DFT results

In the lab, GdScS3 (Pnma) shows a band gap of 2.1 eV (optical band gap).
Q: What does r²SCANh give for GdScS3 (space group Pnma) (single point on the r2SCAN geometry)?
A: The calculated band gap is 2.79 eV.

In the lab, Cu3SbSe4 (I-42m) shows a band gap of 0.31 eV.
Task: estimate the HSE06+D3 result for Cu3SbSe4 (space group I-42m).
Answer: calculated band gap 0.31 eV